tetragonal Ir5Cu (P4/mmm); r2SCAN meta-GGA; stiffness matrix element C33: 429.5 GPa; stiffness matrix element C44: 199.9 GPa; Poisson's ratio ν_H in the Hill approximation: 0.262; longitudinal wave speed c_L in a polycrystal: 5.237 km s⁻¹; shear sound speed (polycrystalline): 2.972 km s⁻¹; Debye temperature (elastic): 409.1 K
cubic YAgCuZn (F-43m); PET-OMat-S (machine-learned potential); volume per atom: 19 A^3/atom
CsKH2Cl4 (I422), on the lattice of CsKH2Br4; DFT (PBEsol) (remark: doubtful); direction-averaged hole mass m_h (harmonic mean): 1.827 m_0
orthorhombic InBPSb (P222_1); DFT (PBEsol); calculated VBM–CBM gap: 0.0 eV
orthorhombic BaCdCu4O6 (Pmm2); PBEsol+U; density of states N(E) averaged over approximately E_F ± 0.4 eV: 0.294 states/eV per atom
tetragonal Ag5Cu3 (I4mm), -1% [100] uniaxial strain; MS0; density of states N(E) averaged over approximately E_F ± 0.2 eV: 0.252 states/eV per atom
orthorhombic carbon dioxide (Pbcn); evGW0@r2SCAN; calculated smallest valence-to-conduction band gap at the same k-point: 11.14 eV
monoclinic ZnInGeAs3 (Cm); DFT (PBEsol); volume per atom: 24 A^3/atom
monoclinic Sc2NaInSe4 (P2/m); PET-MAD-S 1.6 (machine-learned potential) (remark: without LO-TO splitting); highest phonon wavenumber at q = 0 (without LO–TO splitting): 283 cm⁻¹
Li2InGaS4 (I-42m); LMBJ (remark: doubtful); direction-averaged hole mass m_h (harmonic mean): 0.910 m_0
tetragonal FeIr8 (I4/mmm), +3% (001) biaxial strain; r2SCAN meta-GGA (remark: doubtful); strain-induced change in total energy: 41.94 meV/atom
hexagonal Ta6Sn2As (P-62m); r2SCAN meta-GGA; density: 14.08 g/cc; mean distance to the closest neighbouring atom: 2.694 angstrom; cell length a: 7.524 angstrom; unit cell dimension c: 3.362 angstrom; mean distance between the Ta site and its first-shell neighbors: 2.996 angstrom
orthorhombic Zr3PbC (Cmcm); PET-OMat-S (machine-learned potential); volume per atom: 20 A^3/atom
orthorhombic Zr2AgAuHg4 (Amm2); r2SCAN meta-GGA; volume per atom: 20 A^3/atom
Ba2OsCoO6 (Fm-3m); WC (remark: not the ground state); net magnetic moment μ: 0.4 μ_B/atom
tetragonal Rb2PbBr2I2 (I4/mmm); vdW-DF3-opt2; stiffness matrix element C13: 6.01 GPa; stiffness matrix element C33: 27.98 GPa; stiffness matrix element C44: 1.82 GPa; Poisson's ratio ν_H in the Hill approximation: 0.344; longitudinal wave speed c_L in a polycrystal: 2.318 km s⁻¹; shear sound speed (polycrystalline): 1.129 km s⁻¹
rhombohedral Zr2W3Cr (R-3m); PET-OMat-S (machine-learned potential); lowest zone-center optical phonon frequency (negative if imaginary): 131.7 cm⁻¹
2H-niobium disulfide (P6_3/mmc), +0.75% (0001) biaxial strain; GFN1-xTB (tight binding) (remark: doubtful: it relaxed to a cell whose proportions differ from the given one's by over 8%); volume per atom: 16 A^3/atom
orthorhombic triuranium octaoxide (Cmmm), +0.75% (010) biaxial strain; r2SCAN meta-GGA; net magnetic moment μ: 0.2 μ_B/atom
tetragonal LaAu2Cu2 (I4/mmm); r2SCAN meta-GGA; calculated VBM–CBM gap: 0.0 eV
Cs2AgAuS2 (Pmma); HISS+SOC; calculated VBM–CBM gap: 1.2 eV
Cu2O (Fm-3m); AM05; volume per atom: 11 A^3/atom [observed: Cu2O (Pn-3m): volume = 12.96 Å³/atom (diffraction)]
tetragonal PbHfN2 (P4/nmm), keeping the BaHfN2 lattice; DFT (PBEsol); direction-averaged hole mass m_h (harmonic mean): 0.291 m_0
monoclinic H2MnO2 (C2/m), -3% (001) biaxial strain; rev-vdW-DF2; maximum first-shell H–neighbour separation r_max: 0.980 angstrom; out-of-plane strain normal to (001): 2.332 %
USb2 (P4/nmm); MS1 (remark: doubtful: the cells may be in different spin or electronic states, so their differences needn't come from the stated change); density of states N(E) averaged over approximately E_F ± 0.4 eV: 2.072 states/eV per atom; maximum local spin moment: 1.941 Bohr magnetons [observed: ordered moment = 1.9 μB (single crystal, for U, elastic neutron scattering)]
tetragonal WGa8 (I4/mmm); r2SCAN meta-GGA; density of states N(E) averaged over approximately E_F ± 0.2 eV: 0.457 states/eV per atom
trigonal Ge7Si2C3 (P3m1); PET-OMAD-S (machine-learned potential); stiffness matrix element C44: 43.04 GPa; Poisson's ratio ν_H in the Hill approximation: 0.302; H_V (empirical estimate): 6.934 GPa; longitudinal wave speed c_L in a polycrystal: 5.611 km s⁻¹; shear sound speed (polycrystalline): 2.991 km s⁻¹; Debye temperature (elastic): 393.2 K
orthorhombic Mg4La2PtAg (Amm2); DFT-LDA; volume per atom: 23 A^3/atom
orthorhombic Mo2NbW5 (Cmmm), keeping the Ta2NbW5 lattice; HSE06 hybrid DFT; density of states N(E) averaged over approximately E_F ± 0.4 eV: 0.347 states/eV per atom
tetragonal SrLa2S2F4 (I4/mmm); PBEsol+D3; direction-averaged hole mass m_h (harmonic mean): 0.614 m_0
YVOSe2 (C2/m), spins alternating (001) planes; BEEF-vdW (remark: doubtful: it includes the strain energy of another functional's geometry); energy difference E − E_FM (reference initialized as FM): 36.03 meV per V atom
Cd3Zn5S4Se4 (P3m1), at 6 GPa; r2SCAN meta-GGA; electron effective mass m*: 0.17 m_0